First-principles data

crystal & space group & case & theory & volume [A^3/atom] & expt. \\
\hline
Li4SrSe2Br2 & P4/mmm & - & PET-MAD-S 1.6 (machine-learned potential) & 26 & - \\
Ge$_{2}$Sn & #156 & - & GFN1-xTB (tight binding) & 27 & - \\
TiFeTe & F-43m & - & PBEsol & 16 & - \\
Gd10RuAl3 & P63/mmc & - & PBE+U & 28 & - \\
Sr3Fe2O5I2 & I4/mmm & - & PBE+D3(BJ) & 18 & - \\
AlYSc2O6 & P4/mmm & - & PBEsol & 13 & - \\
trigonal Te & P3121 & - & PET-OMat-S+D3(BJ) (machine-learned potential) & 33 & volume 33.94 Å³/atom (diffraction) \\
indium monophosphide & #123 & - & PBEsol+D3(BJ) & 20 & InP (F-43m): volume 25.03 Å³/atom (diffraction) \\
HgZn$_{2}$Sn & #216 & at 4 GPa & PET-OMat-S (machine-learned potential) & 20 & - \\
TaNbVN$_{3}$ & #6 & +1.2% biaxial strain in the (100) plane & r²SCAN & 10 & - \\
zinc blende aluminum monophosphide & #216 & - & PBE & 21 & - \\
ordered InP$_{0.25}$As$_{0.75}$ & #35 & - & LDA & 27 & - \\